DFT results

| compound | space group | method | result | experiment |
|---|---|---|---|---|
| AgZnInSe₃ (110) | I4̄2d | DFT-r2SCAN | ionization energy 5.79 eV | - |
| Sc₅MgZn₆ | Immm | DFT-r2SCAN | magnetic moment per atom 0.00 μB/atom | - |
| CaGaO(BO₃) | Ccc2 | DFT-r2SCAN | volumetric mass density 3.26 g cm⁻³; energy relative to the most stable decomposition products 10 meV atom⁻¹; cohesive energy 5.92 eV atom⁻¹ | - |
| TiFe₄Ni₁₅ | P4/mmm | DFT-r2SCAN | formation enthalpy -0.18 eV atom⁻¹ | - |
| HgCl₂ | Pnma | rev-vdW-DF2 | average volume per atom 27.4 Å^3/atom | volume 27.37 Å³/atom (diffraction) |
| RbPd₄S₂ | Cmmm | DFT-r2SCAN | modulus of rigidity 20 GPa; elastic modulus (E) 54 GPa | - |
| LiAlAs₂O₇ | C2 | r2SCAN+rVV10 | calculated electronic band gap 4.33 eV | - |
| Sr₂Ag₅Cd₅ | Cmmm | DFT-r2SCAN | formation enthalpy -0.24 eV atom⁻¹ | - |